{"compound": "MnFe2Ni", "space_group": "I4/mmm", "method": "MACE-MPA-0 (machine-learned potential)", "lowest optical phonon at the zone centre (negative if imaginary) [cm⁻¹]": 157.2}
{"compound": "ScSnTe", "space_group": "No. 129", "system": "-0.5% isotropic strain within the (001) plane", "method": "HSE06 hybrid DFT", "calculated band gap [eV]": 0.00}
{"compound": "LuBiO3", "space_group": "R-3", "system": "at 8 GPa", "method": "HSE06 hybrid DFT", "calculated band gap [eV]": 3.63}
{"compound": "TiWPtAl3", "space_group": "No. 38", "system": "ε_[010] = -3%, uniaxial", "method": "PET-MAD-S 1.6 (machine-learned potential)", "remark": "without LO-TO splitting", "top optical phonon [cm-1]": 384}
{"compound": "Lu2C3N6", "space_group": "No. 12", "method": "r2SCAN meta-GGA", "remark": "without LO-TO splitting", "top optical phonon [cm-1]": 2145, "measured": "Lu2C3N6 (R-3c): highest zone-centre phonon 2080 cm⁻¹ (infrared)"}
{"compound": "ordered In0.5Ga0.25Al0.25Sb", "space_group": "No. 160", "method": "vdW-DF3-opt2", "volume [Å³/atom]": 32.3}
{"compound": "ordered In0.5Al0.5P0.5Sb0.5", "space_group": "No. 11", "method": "PET-OMat-S (machine-learned potential)", "energy of formation [eV/atom]": -0.09}
{"compound": "TiPdNiSi", "space_group": "No. 216", "method": "r2SCAN meta-GGA", "density [g/cm³]": 7.537, "mean distance to the nearest neighbour [Å]": 2.584, "lattice constant a [Å]": 5.967, "mean distance from the Si site to its 8 nearest neighbours [Å]": 2.584}
{"compound": "CaBe2PAs", "space_group": "No. 107", "method": "HSE06 hybrid DFT", "calculated band gap [eV]": 1.28}
{"compound": "ordered Mg0.5Hg0.25Zn0.25Se", "space_group": "No. 160", "method": "r2SCAN meta-GGA", "lowest optical phonon at the zone centre (negative if imaginary) [cm⁻¹]": 22.39, "mean lattice thermal conductivity at 300 K [W/(m K)]": 2.422, "lattice thermal conductivity across the c axis at 300 K [W/(m K)]": 3.252, "mean lattice thermal conductivity at 300 K with a single isotope of each element [W/(m K)]": 2.494}
{"compound": "magnesium orthosilicate (Mg2SiO4)", "space_group": "No. 164", "system": "(0001) in-plane biaxial strain of +1.5%, no out-of-plane cell relaxation", "method": "evGW0@r²SCAN", "calculated smallest direct gap [eV]": 7.855, "measured": "unstrained Mg2SiO4 (forsterite, Pnma): optical gap 7.5 eV (single crystal, onset of absorption, possibly excitonic, band gap may be higher, optical transmission)"}
{"compound": "Nb5Ga", "space_group": "No. 65", "method": "HSE06 hybrid DFT", "density of states within about 0.2 eV of the Fermi level [states/eV per atom]": 0.721}